Simulation summary

formula & space group & system & functional & remark & result & experiment \\
\hline
ScFeO3 & R-3 & - & PBE & - & density 4.442 g/cm³; mean distance to the nearest neighbour 1.984 Å; lattice constant a 5.251 Å; lattice constant c 13.98 Å; mean distance from the Sc site to its 6 nearest neighbours 2.131 Å & - \\
SnGe & F-43m & - & PBEsol & - & density 5.554 g/cm³; mean distance to the nearest neighbour 2.648 Å; lattice constant a 6.116 Å; mean distance from the Sn site to its 4 nearest neighbours 2.648 Å & - \\
La7Co3 & P63mc & - & PBE & - & density 6.903 g/cm³; mean distance to the nearest neighbour 2.806 Å; lattice constant a 9.871 Å; lattice constant c 6.552 Å; mean distance from the Co site to its 6 nearest neighbours 2.894 Å & - \\
CuCd5O6 & P31m & - & PBEsol & - & density 6.568 g/cm³; mean distance to the nearest neighbour 2.082 Å; lattice constant a 6.145 Å; lattice constant c 5.579 Å; mean distance from the Cu site to its 4 nearest neighbours 1.951 Å & - \\
Ga2NP & P3m1 & - & PBE+D3(BJ) & - & density 5.215 g/cm³; mean distance to the nearest neighbour 2.151 Å; lattice constant a 3.401 Å; lattice constant c 11.72 Å; mean distance from the Ga site to its first shell of neighbours 2.179 Å & - \\
ScGaSi2O7 & C2 & - & PBE & - & density 3.808 g/cm³; mean distance to the nearest neighbour 1.714 Å; lattice constant a 6.415 Å; lattice constant b 8.395 Å; lattice constant c 4.691 Å; β of the conventional cell 102.4 ° & - \\
perovskite-type RbNbO3 & Amm2 & - & PBEsol & - & density 5.595 g/cm³; mean distance to the nearest neighbour 2.081 Å; lattice constant a 3.984 Å; lattice constant b 5.794 Å; lattice constant c 5.821 Å; mean distance from the Rb site to its 12 nearest neighbours 2.877 Å & a = 3.991, b = 5.822, c = 5.864 Å (300 K, diffraction, on the paper's own axes) \\
Ge2As2Te5 & P3m1 & - & rVV10 & - & density 5.890 g/cm³; mean distance to the nearest neighbour 2.900 Å; lattice constant a 4.219 Å; lattice constant c 34.13 Å & Ge2As2Te5 (trigonal, P-3m1): density 6.3 g/cm³ (X-ray density) \\
LaAlTe3 & I-4m2 & - & PBEsol & - & density 5.047 g/cm³; mean distance to the nearest neighbour 2.838 Å; lattice constant a 4.394 Å; lattice constant c 18.70 Å; mean distance from the Te site to its first shell of neighbours 2.883 Å & - \\
TaC & R3m & - & PBEsol & - & density 11.68 g/cm³; mean distance to the nearest neighbour 2.068 Å; lattice constant a 3.407 Å; lattice constant c 90.08 Å; mean distance from the Ta site to its 4 nearest neighbours 2.074 Å & TaC (fcc, Fm-3m): density 14.5 g/cm³ \\
Pb2SSe & P4mm & - & r2SCAN+rVV10 & - & density 7.876 g/cm³; mean distance to the nearest neighbour 2.950 Å; lattice constant a 4.269 Å; lattice constant c 6.077 Å; mean distance from the Pb site to its 3 nearest neighbours 2.997 Å & - \\
CsCl-type NiZr & - & - & PBEsol & - & density 7.830 g/cm³; mean distance to the nearest neighbour 2.744 Å; lattice constant a 3.168 Å; mean distance from the Ni site to its 8 nearest neighbours 2.744 Å & - \\
GaAlNAs & I-4m2 & - & PBE & - & density 4.645 g/cm³; mean distance to the nearest neighbour 2.117 Å; lattice constant a 7.207 Å; lattice constant c 10.22 Å & - \\
CrTaTe4 & P2/m & spins alternating (001) planes & rev-vdW-DF2 & - & density 7.748 g/cm³; mean distance to the nearest neighbour 2.724 Å & - \\
In3Sn & Pmmn & - & PBEsol & - & density 7.437 g/cm³; mean distance to the nearest neighbour 3.254 Å; lattice constant a 5.492 Å; lattice constant b 6.692 Å; lattice constant c 5.628 Å; mean distance from the In site to its 12 nearest neighbours 3.321 Å & - \\
CrMoO6 & P4/mmm & - & PBEsol & - & density 4.008 g/cm³; mean distance to the nearest neighbour 1.827 Å; lattice constant a 3.708 Å; lattice constant c 7.353 Å; mean distance from the Cr site to its 6 nearest neighbours 1.830 Å & - \\
Pb5S2Se2Te & I-4m2 & at p = 1 GPa & PBEsol & - & density 7.580 g/cm³; mean distance to the nearest neighbour 2.857 Å; shortest distance from Te to its first shell of neighbours 3.065 Å; longest distance from Te to its first shell of neighbours 3.065 Å; change in volume -21.28 % & - \\
BaSrFeBiO6 & F-43m & +2.4% biaxial strain in the (001) plane & PBEsol & not the ground state & density 6.856 g/cm³; mean distance to the nearest neighbour 2.122 Å; shortest distance from O to its first shell of neighbours 1.832 Å; longest distance from O to its first shell of neighbours 1.922 Å; strain normal to the (001) plane -1.294 % & - \\
SbCrO3 & P4mm & - & rev-vdW-DF2 & - & density 6.309 g/cm³; mean distance to the nearest neighbour 1.998 Å; lattice constant a 3.849 Å; lattice constant c 3.940 Å; mean distance from the Cr site to its 5 nearest neighbours 1.933 Å & - \\
In3Al2As3P2 & R3m & - & PBE & - & density 4.403 g/cm³; mean distance to the nearest neighbour 2.518 Å; lattice constant a 4.176 Å; lattice constant c 51.33 Å; mean distance from the P site to its 4 nearest neighbours 2.522 Å & - \\
beta-tin Si & I41/amd & - & PBEsol & - & density 3.091 g/cm³; mean distance to the nearest neighbour 2.492 Å; lattice constant a 4.810 Å; lattice constant c 2.608 Å; mean distance from the Si site to its 6 nearest neighbours 2.531 Å & Si (α): density 2.33 g/cm³ (298 K) \\
K2TaNbO6 & Fm-3m & biaxial ε_∥ = -1.6%, (001) plane & PBE & - & density 5.860 g/cm³; mean distance to the nearest neighbour 2.150 Å; shortest distance from K to its first shell of neighbours 2.800 Å; longest distance from K to its first shell of neighbours 2.832 Å; strain normal to the (001) plane 0.626 % & - \\
ZrRuSi2 & Pmn21 & - & PBEsol & - & density 6.888 g/cm³; mean distance to the nearest neighbour 2.517 Å; lattice constant a 3.899 Å; lattice constant b 6.020 Å; lattice constant c 5.104 Å; mean distance from the Ru site to its 7 nearest neighbours 2.500 Å & - \\
H2InFeSe4 & Pm & - & PBEsol & - & density 5.261 g/cm³; mean distance to the nearest neighbour 2.071 Å; lattice constant a 3.704 Å; lattice constant b 4.746 Å; lattice constant c 8.962 Å; β of the conventional cell 101.8 ° & - \\
WPCl & P-6m2 & - & PBE+D3(BJ) & - & density 8.207 g/cm³; mean distance to the nearest neighbour 2.502 Å; lattice constant a 3.011 Å; lattice constant c 12.90 Å; mean distance from the Cl site to its 3 nearest neighbours 2.522 Å & - \\
SnMgSe2 & P4mm & - & rev-vdW-DF2 & - & density 4.574 g/cm³; mean distance to the nearest neighbour 2.685 Å; lattice constant a 5.153 Å; lattice constant c 4.114 Å; mean distance from the Se site to its 4 nearest neighbours 2.770 Å & - \\
Sr2ZrNbO6 & I4/m & - & PBE & - & density 5.485 g/cm³; mean distance to the nearest neighbour 2.167 Å; lattice constant a 5.768 Å; lattice constant c 8.287 Å; shortest distance from Nb to another atom 2.033 Å & - \\
GdGaGe & P-6m2 & - & PBE & - & density 7.762 g/cm³; mean distance to the nearest neighbour 2.708 Å; lattice constant a 4.270 Å; lattice constant c 4.060 Å; mean distance from the Gd site to its 12 nearest neighbours 3.193 Å & - \\
MgLiBi & F-43m & - & PBEsol & - & density 5.878 g/cm³; mean distance to the nearest neighbour 2.804 Å; lattice constant a 6.475 Å; mean distance from the Li site to its 8 nearest neighbours 2.804 Å & a = 6.75 Å (295 K, powder X-ray diffraction) \\
Li4Co4PAs3 & Amm2 & - & PBEsol & - & density 5.329 g/cm³; mean distance to the nearest neighbour 2.379 Å; lattice constant a 3.664 Å; lattice constant b 7.336 Å; lattice constant c 12.04 Å; mean distance from the Co site to its 4 nearest neighbours 2.287 Å & - \\
AuGaO2 & R3m & - & rev-vdW-DF2 & - & density 9.142 g/cm³; mean distance to the nearest neighbour 1.967 Å; lattice constant a 3.116 Å; lattice constant c 19.36 Å; mean distance from the Au site to its 3 nearest neighbours 2.380 Å & - \\
BePr3PS4 & P-43m & - & PBEsol & - & density 4.636 g/cm³; mean distance to the nearest neighbour 2.411 Å; lattice constant a 5.960 Å; mean distance from the S site to its first shell of neighbours 2.069 Å & - \\